DFT results

Task: estimate the PBEsol result for monoclinic CuAg$_{2}$TeS$_{3}$I (space group Cm).
Answer: volume 23.8 Å³ per atom

Task: estimate the r2SCAN+D4 result for a (11-20)-oriented surface of anti-CdCl2-type Cs$_{2}$O (space group R-3m) (slab thickness = 10.3 Å).
Answer: computed smallest direct gap 1.147 eV
Experiment gives bulk Cs2O (R-3m) a smallest direct gap of 2.2 eV (powder, 4.2 K, optical absorption).

Q: What does GFN1-xTB (tight binding) give for In3GaN4 (space group Pm)?
A: The shear modulus (Hill average) is 33.22 GPa, the Young's modulus (Hill average) is 87.76 GPa, the Poisson's ratio (Hill average) is 0.321, the Vickers hardness (empirical estimate) is 5.016 GPa, the longitudinal speed of sound in a polycrystal is 4.559 km/s and the transverse speed of sound in a polycrystal is 2.342 km/s.

Task: estimate the LDA result for a neutral La vacancy (site 2 of 3) in La3YO6 (space group Cm) (30-atom cell).
Answer: net spin moment of the cell 3 μB and largest spin moment on one atom 0.279 μB

Q: What does r2SCAN give for a neutral Sn vacancy in Cu2FeSnSe4 (space group I-42m) (32-atom cell) (remark: doubtful)?
A: The net spin moment of the cell is 0.127 μB.

Task: estimate the HSE06@PBE result for triclinic BiSbSTe$_{2}$ (space group P1).
Answer: computed widest gap near the Fermi level 0.608 eV and computed gap between filled and empty levels 0.608 eV

Task: estimate the r2SCAN+D3(BJ) result for N$_\text{O}$ (3-fold site) in orthorhombic ScHO$_{2}$ (space group Cmc2$_{1}$) (dopant: N, 12.5%) (remark: doubtful).
Answer: largest spin moment on one atom 0.582 μB

Q: What does PBEsol give for PtNiGe2 (space group Pmn21)?
A: The volume is 14.8 Å³ per atom.

Q: What does PW91 give for neutral Al$_\text{Cu}$ (site 1 of 2) in orthorhombic Cu$_{3}$Al$_{5}$ (space group Pmm2) (32-atom simulation cell)?
A: The density of states within about 0.4 eV of the Fermi level is 0.335 states/eV per atom.

Q: What does PBEsol give for trigonal Ga$_{3}$NAs$_{2}$ (space group P3m1)?
A: The lattice constant a is 3.745 Å, the lattice constant c is 9.264 Å, the density is 5.504 g/cm³, the mean distance to the nearest neighbour is 2.202 Å and the shortest distance between two atoms is 1.940 Å.

Q: What does PBEsol give for neutral Pd$_\text{Cu}$ (site 2 of 2) in tetragonal PdCu$_{3}$ (space group P4/mmm) (32-atom simulation cell, -2% equibiaxial strain parallel to (001))?
A: The mean outward shift of the defect site's first shell of neighbours is 0.031 Å and the largest shift of a host atom is 0.063 Å.

Task: estimate the PBE result for monoclinic Co$_{2}$Cu (space group P2/m).
Answer: lattice constant a 4.403 Å, lattice constant b 2.492 Å, lattice constant c 6.167 Å, density 8.907 g/cm³, mean distance to the nearest neighbour 2.478 Å and β of the conventional cell 91.56 °

Task: estimate the MACE-MPA-0 (machine-learned potential) result for cubic Al$_{12}$Ag$_{3}$Au (space group Im-3m) (remark: doubtful: the cell and its end members may not have kept one structure).
Answer: energy of mixing from Al3Ag and Al3Au in the Pm-3m structure 2.348 meV/atom

Task: estimate the PBEsol result for Sb$_\text{Ge}$ in triclinic Si$_{6}$C$_{5}$Ge (space group P1) (substituted fraction x = 1/4).
Answer: density of states within about 0.4 eV of the Fermi level 0.099 states/eV per atom

Task: estimate the AM05 result for rhombohedral ordered Sn$_{0.25}$Si$_{0.25}$Ge$_{0.5}$ (space group R3m).
Answer: density of states within about 0.4 eV of the Fermi level 0.074 states/eV per atom

Task: estimate the GLLB-SC result for chalcopyrite AgInS2 (space group I-42d).
Answer: computed band gap 1.35 eV
Measurements on it find a band gap of 1.9 eV (chalcopyrite, 298 K, low-temperature form).

Task: estimate the PBEsol result for neutral v$_\text{Te}$ (site 4 of 4) in monoclinic PbCd$_{2}$SeTe$_{2}$ (space group Cm) (relative to the pure elements, supercell of 36 atoms).
Answer: formation energy 1.93 eV

Q: What does PBE give for cubic Sc$_{4}$AlCu$_{3}$ (space group Im-3m)?
A: The formation energy is -0.31 eV per atom.

Task: estimate the PBE+D3(BJ) result for Ge substituting for As (site 4 of 5) in Al7P2As5 (space group R3m) (1 in 15) (remark: doubtful: the moment doesn't fit the electron count, so bands are partly filled on this k-mesh).
Answer: net spin moment of the cell 0.556 μB and largest spin moment on one atom 0.084 μB

Task: estimate the MACE-MPA-0 (machine-learned potential) result for the (11-20) surface of Pb3SSe2 (space group P-3m1) (4.3 Å film).
Answer: surface energy 0.17 J/m²

Q: What does PBE give for a (110)-oriented surface of monoclinic SrCu$_{2}$N$_{2}$ (space group P2/m) (slab thickness = 5.0 Å)?
A: The surface energy is 0.15 J/m².

Q: What does PBEsol give for FeCoMn2 (space group F-43m) (remark: doubtful: it includes the strain energy of another functional's geometry)?
A: The formation energy is 0.10 eV per atom.

Q: What does PBE give for monoclinic ordered Sc$_{0.8}$In$_{0.2}$N (space group C2/m)?
A: The computed band gap is 0.74 eV.

Q: What does mBJ give for monoclinic Al$_{10}$As$_{2}$Sb$_{3}$P$_{5}$ (space group Pm)?
A: The electron effective mass is 0.32 electron masses.